First-principles data

Task: estimate the SevenNet-l3i5 (machine-learned potential) result for GaAlNSb (space group P3m1).
Answer: average volume per atom 17.8 A^3/atom

Q: What does r2SCAN give for BiNb2SbS4 (space group P-3m1) (under biaxial strain of +1% in the (0001) plane)?
A: The average volume per atom is 22.0 A^3/atom.

Q: What does r2SCAN+rVV10 give for ordered In0.5Ga0.5Se (space group P6_3mc)?
A: The average volume per atom is 27.0 A^3/atom.

Q: What does LDA give for BaPbPI (space group Pmm2) (pressurized to 0.5 GPa)?
A: The average volume per atom is 43.4 A^3/atom.

In the lab, unstrained CuInSe2 (I-42d) shows a volume of 24.30 Å³/atom (293 K, diffraction).
Task: estimate the rSCAN result for CuInSe2 (space group P-4m2) (-2% biaxial strain in the (001) plane).
Answer: average volume per atom 24.2 A^3/atom

Q: What does PBE give for PdCo (space group P-6m2)?
A: The average volume per atom is 13.4 A^3/atom.

As measured, unstrained ZnS (4-layer polytype, P63mc) has a volume of 19.81 Å³/atom (diffraction).
Q: What does Stillinger-Weber (force field) give for 4H-ZnS (under biaxial strain of +1.2% in the (0001) plane)?
A: The average volume per atom is 20.0 A^3/atom.

Q: What does PBE give for NbW3C4 (space group Imm2) (under biaxial strain of -1.5% in the (100) plane)?
A: The average volume per atom is 10.6 A^3/atom.

Q: What does PBE give for RbK2Mn2F7 (space group I4/mmm) (remark: not the ground state)?
A: The average volume per atom is 16.7 A^3/atom.

In the lab, HAlO2 (Pmn21) shows a volume of 7.05 Å³/atom (diffraction).
Task: estimate the PBE result for HAlO2 (space group Pmn21).
Answer: average volume per atom 7.3 A^3/atom

In experiments on unstrained CdIn2O4 (Fd-3m), the volume is 13.75 Å³/atom (diffraction).
Task: estimate the PBEsol result for spinel CdIn2O4 (space group Fd-3m) (under biaxial strain of -1.5% in the (001) plane).
Answer: average volume per atom 13.7 A^3/atom

Task: estimate the PBEsol result for Na2CdPbO4 (space group I-4m2) (at 3 GPa).
Answer: average volume per atom 12.6 A^3/atom